Calculated properties

Within HSE06@PBE, monoclinic Sn2Ge2SeTe3 (#6) is found to have a computed direct gap Eg,dir of 0.664 eV. Experimentally, unstrained InPS4 (I-4) has a band gap of 3.44 eV. Within AM05, tetragonal InPS4 (#82) (+3% uniaxial strain along [001], other dimensions held) is found to have a computed direct gap Eg,dir of 2.419 eV.